Computed values

We ran evGW0@r2SCAN on In2GeS [I-42d] and found that its calculated band gap is 0.64 eV. We ran PBEsol on Hg2GaAl [C2/m] and found that its bulk modulus is 59 GPa. We ran HSE06 on orthorhombic chromium monoboride and found that its volume is 8.0 Å³ per atom. Measurements on it find a volume of 8.50 Å³/atom (diffraction). When Li5Br4F [R-3m] is calculated with vdW-DF2, the hole mass (harmonic mean over directions) is 1.225 m_e.